First-principles data

* B2 HfRu: DFT (r2SCAN) magnetic moment per atom 0.00 μ_B/atom
* EuGe₃Ir [I4mm]: rVV10 (remark: in its own antiferromagnetic order) magnetic moment per atom 0.00 μ_B/atom; vs lab value: saturation moment per atom 1.4 μB (single crystal, in a saturating field, high-field magnetization)